Calculated properties

We ran revTPSS on orthorhombic Ni4Co2FeMn (Pmm2) ((001)-plane biaxial strain: -4.5%) and found that its magnetic moment per atom is 1.5 μ_B/atom.
We ran DFT-PBEsol on rhombohedral Al4Pt2Ti (R-3m) (under biaxial strain of +1.5% in the (11-20) plane, other dimensions fixed) and found that its magnetic moment per atom is 0.1 μ_B/atom.
We ran DFT-PBEsol on Ba2MnMoO6 (Fm-3m) and found that its magnetic moment per atom is 0.4 μ_B/atom.
Experiment gives unstrained FeBaO3 (cubic perovskite, Pm-3m) a saturation moment per atom of 0.7 μB (powder, in a saturating field, magnetisation). We ran DFT-r2SCAN on cubic FeBaO3 (uniaxial strain ∥ [001]: +2.4%) and found that its magnetic moment per atom is 0.8 μ_B/atom.
As measured, Fe0.25Pt0.75 (alloy, Fm-3m) has a saturation moment per atom of 0.94 μB (4.2 K, magnetization). When tetragonal Pt3Fe (P4/mmm) is calculated with rSCAN (remark: not the ground state), the magnetic moment per atom is 1.1 μ_B/atom.
When monoclinic VHfSe4 (P2_1/m) (ferromagnetic (010) sheets with alternating magnetization) is calculated with r2SCAN+D3(BJ), the magnetic moment per atom is 0.0 μ_B/atom.
We ran DFT-r2SCAN on cubic DyBa2SbO6 (Fm-3m) and found that its magnetic moment per atom is 0.5 μ_B/atom.
When orthorhombic Co5Ag3 (Pmm2) is calculated with DFT-PBEsol, the magnetic moment per atom is 1.1 μ_B/atom.
We ran rev-vdW-DF2 on MnRuCl6 (C2/m) and found that its magnetic moment per atom is 0.7 μ_B/atom.
We ran LAK on tetragonal SnNiLa2O6 (P4/mmm) (at 1.5 GPa) and found that its magnetic moment per atom is 0.2 μ_B/atom.
When tetragonal RuMnYGe2 (I-4m2) is calculated with DFT-PBEsol, the magnetic moment per atom is 0.5 μ_B/atom.
We ran DFT-HSE06 on rhombohedral CoNi7 (R-3m) and found that its magnetic moment per atom is 0.9 μ_B/atom.